{"compound": "monoclinic In3Bi3Te5Se", "space_group": "Cm, no. 8", "method": "hybrid DFT (HSE06)", "computed direct gap Eg,dir [eV]": 0.556}
{"compound": "tetragonal MgTlAlTe4", "space_group": "I-4, no. 82", "system": "on the lattice of MgInAlTe4", "method": "PBE0", "computed direct gap Eg,dir [eV]": 2.136}
{"compound": "monoclinic Mg2SOCl2", "space_group": "C2, no. 5", "method": "HSE12s", "computed direct gap Eg,dir [eV]": 4.249, "hole eff. mass (directional harmonic avg.) [m₀]": 1.275}
{"compound": "orthorhombic Ca3YNP2", "space_group": "Immm, no. 71", "system": "+0.75% uniaxial strain along [001]", "method": "vdW-DF-cx", "computed direct gap Eg,dir [eV]": 0.799}
{"compound": "trigonal Mg2Al2S3Te2", "space_group": "P-3m1, no. 164", "method": "HSE06+D3", "computed direct gap Eg,dir [eV]": 3.721}
{"compound": "C5H8O3S2", "space_group": "P21/c", "system": "at 2 GPa", "method": "HSE06+D3", "computed direct gap Eg,dir [eV]": 4.087}
{"compound": "triclinic C7H5Br2NO2", "space_group": "P-1, no. 2", "system": "-2% uniaxial strain along [001]", "method": "optB88-vdW", "computed direct gap Eg,dir [eV]": 2.722}
{"compound": "tetragonal NaBiS2", "space_group": "I41/amd, no. 141", "system": "-0.5% uniaxial strain along [110]", "method": "HSE06@PBE", "computed direct gap Eg,dir [eV]": 1.256, "observed": "NaBiS2 (alloy, Fm-3m): band gap = 1.4 eV (nanostructure, optical absorption)"}